Simulation summary

Ga2 Mg1 Sc2 [No. 127], +1.5% biaxial strain in the (001) plane by PET-OMat-S (machine-learned potential) (remark: doubtful: it relaxed to a cell whose proportions differ from the given one's by over 8%) -> volume per atom 20.3 A^3/atom [lab value: unstrained Ga2 Mg1 Sc2 (P4/mbm): volume = 20.07 Å³/atom (293 K, diffraction)]
Ge1 Hf1 Si3 Ti1 [No. 5] by PET-OMat-S (machine-learned potential) (remark: without LO-TO splitting) -> maximum zone-center phonon frequency (no LO-TO splitting) 368 cm-1
Al1 As1 In1 Sb1 [No. 156] by PBEsol -> bulk elastic modulus 54 GPa
In1 N4 Sc2 Y1 [No. 119], +1.2% biaxial strain in the (110) plane by PBE -> volume per atom 13.0 A^3/atom
Mg4Se3Te [P3m1] by GLLB-SC -> hole effective mass (harmonic mean over directions) 0.578 m_0
Co1 Fe1 Ni6 [No. 123] by MEAM (force field) (remark: without LO-TO splitting) -> maximum zone-center phonon frequency (no LO-TO splitting) 309 cm-1
Mo1 S6 Se2 W3 [No. 8] by rev-vdW-DF2 (remark: doubtful: it includes the strain energy of another functional's geometry) -> E_form -0.93 eV atom⁻¹
Mg2CuHgO4 [R3m] by PBE+D3(BJ) -> E_form -1.49 eV atom⁻¹
Hf1 Se6 Ti1 Zr1, 2D slab, +1.2% biaxial strain in its plane by PBE -> mean NN distance 2.637 Å, thickness d from the bottommost to the topmost atom 3.179 Å, shortest bond length from Hf to its first coordination sphere 2.671 Å, maximum first-shell Hf–neighbour separation r_max 2.705 Å
Ge1 O6 Si2 [No. 5], -2.4% biaxial strain in the (001) plane by rigid-ion Morse (force field) -> strain energy per atom 3.875 meV atom⁻¹, half-trace of the in-plane stress tensor (compression negative) -1.970 GPa
C14 ScFe2 [No. 194], -1% biaxial strain in the (0001) plane by LDA -> calculated bandgap 0.00 eV
germanium(IV) selenide (GeSe2) [No. 43], +0.75% biaxial strain in the (001) plane by PBE -> maximum first-shell Ge–neighbour separation r_max 2.409 Å
Br4 Fe1 Mn1, 2D slab by PBEsol -> a 3.713 Å, unit-cell parameter b 6.477 Å, mean NN distance 2.601 Å, thickness d from the bottommost to the topmost atom 3.002 Å, shortest bond length from Br to its first coordination sphere 2.593 Å, maximum first-shell Br–neighbour separation r_max 2.648 Å
TiCo2Ta [P4/mmm], +2.4% shear strain between [001] and [110] by PBE -> near-Fermi-level density of states (DOS, window half-width ≈ 0.4 eV) 0.864 states/eV per atom, max. atomic spin moment m_s 0.971 μ_B
Al1 In1 N3 Sc1 [No. 156], on the lattice of ScGaAlN3 by PBEsol (remark: without LO-TO splitting) -> maximum zone-center phonon frequency (no LO-TO splitting) 746 cm-1
Cu1 Mn1 P1 [No. 189] by PBE -> net magnetization 0.61 Bohr magnetons per atom
Ba2 La1 Mn4 O8 [No. 65] by PBE+U -> net magnetization 1.24 Bohr magnetons per atom
K3 Na1 O6 Te2 [No. 147], -3.6% biaxial strain in the (0001) plane, other dimensions held by r2SCAN+D4 -> calculated min. direct gap 4.175 eV
Ge1 Hf1 N8 Si4 [No. 6], -2.4% biaxial strain in the (001) plane by PBEsol (remark: doubtful) -> hole effective mass (harmonic mean over directions) 1.231 m_0
Bi1 Ge1 Sc1 Te4 [No. 22] by r²SCAN -> a 8.585 Å, unit-cell parameter b 8.590 Å, lattice constant c 12.08 Å, D_calc 6.238 g/cm3, mean NN distance 2.940 Å
As1 Br1 Re1 [No. 187] by rVV10 -> near-Fermi-level density of states (DOS, window half-width ≈ 0.2 eV) 1.000 states/eV per atom
N5 Nb1 Ti3 Zr1 [No. 107], -1.2% biaxial strain in the (001) plane by rev-vdW-DF2 (remark: doubtful) -> strain energy per atom 6.550 meV atom⁻¹
hcp columbium by PBE -> near-Fermi-level density of states (DOS, window half-width ≈ 0.2 eV) 1.404 states/eV per atom, average Fermi velocity 4.581 10⁵ m/s, energy relative to the body-centred cubic (bcc) structure 296.4 meV atom⁻¹
Al1 W2 [No. 136], +1% biaxial strain in the (110) plane by r²SCAN -> volume per atom 15.4 A^3/atom